PBEsol+SOC run on CrMoNb3N5 [P3m1, #156], S_N (site 3 of 5), 20% S-doped finished: DOS near EF (about ±0.4 eV) = 0.560 states/eV per atom
PBE+D3(BJ) run on GaTl2La3Mg3 [P-6, #174] finished: DOS near EF (about ±0.4 eV) = 0.495 states/eV per atom
LDA run on TiMoCN [P3m1], F substituting for C (site 2 of 2), 1 in 8 finished: DOS near EF (about ±0.4 eV) = 0.492 states/eV per atom
PBE run on MnBaGe [P4/nmm, #129], Ca_Ba, 25% Ca-doped finished: DOS near EF (about ±0.4 eV) = 0.782 states/eV per atom, spin polarization near EF = -29.98 %, total spin moment ms of the cell = 9.236 Bohr magnetons, largest local magnetic moment (spin contribution) = 2.392 Bohr magnetons
PBE run on NbTa2C3 [I4/mmm, #139] finished: DOS near EF (about ±0.4 eV) = 0.312 states/eV per atom
PBE run on WMoSi4 [P4/mmm], V substituting for W, 1 in 4 finished: DOS near EF (about ±0.4 eV) = 0.192 states/eV per atom
PBEsol run on Zr4HfN5 [R-3m, #166] finished: DOS near EF (about ±0.4 eV) = 0.316 states/eV per atom
PBEsol run on double perovskite OsCaBa2O6, N_O, 8.33% N-doped finished: DOS near EF (about ±0.4 eV) = 0.346 states/eV per atom, spin polarization near EF = 31.90 %, total spin moment ms of the cell = 2.269 Bohr magnetons, largest local magnetic moment (spin contribution) = 0.981 Bohr magnetons
PBEsol run on ZrTi3N4 [Pm-3m], Pb substituting for Zr, 1 in 4 finished: DOS near EF (about ±0.4 eV) = 0.399 states/eV per atom
PBE run on dhcp silver finished: DOS near EF (about ±0.4 eV) = 0.262 states/eV per atom
PBE run on NiZr2As2 [P63/mmc, #194] finished: DOS near EF (about ±0.4 eV) = 0.247 states/eV per atom
PBE run on C14 Al2Hf, Sc_Hf, on 1 of 12 sublattice sites finished: DOS near EF (about ±0.4 eV) = 0.361 states/eV per atom
SCAN run on Sr2TiTaO6 [P4/mmm], Bi substituting for Sr, 25% Bi finished: DOS near EF (about ±0.4 eV) = 0.358 states/eV per atom
AM05 run on Fe2TeO6 [P42/mnm] (remark: not the ground state) finished: DOS near EF (about ±0.4 eV) = 0.593 states/eV per atom, spin polarization near EF = -46.79 %, largest local magnetic moment (spin contribution) = 2.703 Bohr magnetons [experimental value: ordered moment = 4.19 μB (powder, for Fe, 4.2 K, neutron diffraction)]
r2SCAN run on ZrHf2CN2 [I4mm, #107], Ti_Hf (next to 1 C and 5 N), 10% Ti-doped finished: DOS near EF (about ±0.4 eV) = 0.239 states/eV per atom
PBE run on cobalt(II) selenide [P63/mmc, #194], (11-20) facet, t_film = 7.1 Å finished: DOS near EF (about ±0.4 eV) = 0.777 states/eV per atom